Calculated properties

1. triclinic NaFeF4 (sodium iron fluoride) (P-1): r²SCAN+U V/N 13 Å³ per atom; vs lab value: NaFeF4 (P21/c): volume = 12.99 Å³/atom (diffraction)
2. orthorhombic Ba1 Cu1 F1 S1 (Cmcm): r²SCAN V/N 23 Å³ per atom